DFT results

Pd1 Sb2 Sn1 (No. 160), +0.75% shear strain between [11-20] and [1-100] by LAK -> N(E) within ~0.2 eV of EF 0.367 states/eV per atom, average vF 7.511 10⁵ m/s
Br1 I5 Si1 Tl2 (No. 107) by r²SCAN (remark: without LO-TO splitting) -> highest-frequency Γ mode without LO–TO splitting 319 cm-1
Al1 C4 Hf6 Si1 (No. 187) by GGA-PBEsol -> formation energy from the elements -0.90 eV atom⁻¹
S4 Sb1 Sn1 Y1, 2D sheet by HSEsol -> calculated minimum direct band gap 1.310 eV
C8 Si7 Zr1 (No. 6) by TPSS -> calculated E_gap 1.59 eV
Cl1 Cu1 Mg1 N1 (No. 119) by GGA-PBE -> unit cell dimension a 4.663 Å, c-axis lattice parameter 10.26 Å, density 4.090 g/cm3, mean nearest-neighbour (NN) spacing 2.129 Å
cubic ZrO2 (No. 225) by GGA-PBEsol -> relative energy vs. the P42/nmc polymorph 20.77 meV/atom
Pb2 Se1 Te3 Zn2 (No. 47) by r²SCAN -> formation energy from the elements -0.30 eV atom⁻¹
Hf1 S8 Ti2 Zr1 (No. 21) by r²SCAN -> density 3.900 g/cm3, mean nearest-neighbour (NN) spacing 2.440 Å, unit cell dimension a 7.006 Å, lattice parameter b 10.79 Å, c-axis lattice parameter 7.006 Å, ⟨d⟩ from the S site to its 3 NNs 2.478 Å
Fe4 La1 Si4 Ti1 (No. 12), +3% uniaxial strain along [010] by PET-OMat-S (machine-learned potential) -> ΔE vs. the undeformed cell 6.378 meV/atom, uniaxial tensile stress (negative in compression) 4.767 GPa
BaSb2 (P21/m), +2.4% uniaxial strain along [001] by GGA-PBEsol -> ΔE vs. the undeformed cell 1.329 meV/atom, uniaxial tensile stress (negative in compression) 0.492 GPa
Ba2 F1 N1 (No. 164) by DFT-LDA -> reciprocal of the direction-averaged inverse hole effective mass 1.991 m0
Cu1 Ni1 Se1 Te1 (No. 160), at 12 GPa by PW91 -> N(E) within ~0.2 eV of EF 0.563 states/eV per atom, average vF 5.417 10⁵ m/s
Bi1 Sb1 Se2 Te1 (No. 160) by r²SCAN+rVV10 -> atomic volume 30.0 Å3/atom
rock-salt LiCl, +1% biaxial strain in the (001) plane by GGA-PBEsol (remark: doubtful) -> reciprocal of the direction-averaged inverse hole effective mass 1.110 m0
Nb2W2Mo (I4/mmm), +3% biaxial strain in the (001) plane by DFT-LDA -> atomic volume 16.6 Å3/atom
Sb3 Th5 (No. 193), at 8 GPa by GGA-PBEsol -> atomic volume 27.2 Å3/atom
Hf2Zn (I4/mmm) by GGA-PBEsol -> atomic volume 19.0 Å3/atom
Fe1 S1 Te1 (No. 31), +4.5% shear strain between [001] and [100] by HSE -> calculated minimum direct band gap 1.401 eV
Sc3InN4 (R-3m) by GGA-PBE -> calculated E_gap 0.67 eV
C3 Ge3 Sn4 (No. 44) by MACE-MPA-0 (machine-learned potential) (remark: doubtful: it relaxed to a cell whose proportions differ from the given one's by over 8%) -> atomic volume 19.8 Å3/atom
Bi2 Pt2 Te5 (No. 164) by HSE -> calculated E_gap 0.00 eV
Mg1 O4 Sn2 Zn1 (No. 44), at 3 GPa by r²SCAN+rVV10 -> effective mass of electrons 0.57 m0
Cd1 Pb1 S2 (No. 156) by B3LYP -> calculated E_gap 2.32 eV
ordered Ge0.4Si0.6 (No. 12), -1.2% biaxial strain in the (001) plane by GGA-PBEsol -> atomic volume 20.8 Å3/atom
O4 Ta1 Y1 (No. 115), at 9 GPa by RPBE -> calculated E_gap 2.51 eV [expt.: O4 Ta1 Y1 (phase not stated) at ambient pressure: optical gap = 5.0 eV (luminescence excitation spectrum)]
Al1 Rh1 (No. 166), on the lattice of CoAl by r²SCAN -> calculated E_gap 0.00 eV
O3 Pb1 Zr1 (No. 38) by GGA-PBE -> unit cell dimension a 4.165 Å, lattice parameter b 5.926 Å, c-axis lattice parameter 6.080 Å, density 7.666 g/cm3, mean nearest-neighbour (NN) spacing 2.113 Å [expt.: a = 4.134, b = 5.89, c = 5.897 Å (diffraction, on the paper's own axes); O3 Pb1 Zr1 (Pbam): density = 8.3 g/cm³]
SiGe3 (P-6m2) by GGA-PBEsol -> density 4.608 g/cm3, mean nearest-neighbour (NN) spacing 2.418 Å, unit cell dimension a 3.965 Å, c-axis lattice parameter 13.02 Å, ⟨d⟩ from the Si site to its 4 NNs 2.410 Å
wurtzite MgTe, -1% biaxial strain in the (11-20) plane by GGA-PBEsol -> unit cell dimension a 4.541 Å, c-axis lattice parameter 7.340 Å, density 3.809 g/cm3, mean nearest-neighbour (NN) spacing 2.777 Å, shortest Mg nearest-neighbour distance 2.777 Å, maximum distance from Mg to its first-shell neighbors 2.783 Å [expt.: unstrained MgTe (P63mc): a = 4.54, c = 7.395 Å; unstrained MgTe (wurtzite, P63mc): density = 3.86 g/cm³ (calculated density)]
InGa3Te4 (P3m1), +2% biaxial strain in the (0001) plane by PBE+D3(BJ) -> ΔE vs. the undeformed cell 5.208 meV/atom, mean in-plane normal stress in the tension-positive convention 1.314 GPa
Fe1 Mn1 Pt6 (No. 123), +1.6% biaxial strain in the (100) plane, other dimensions held by GGA-PBEsol -> magnetization M 1.11 Bohr magnetons per atom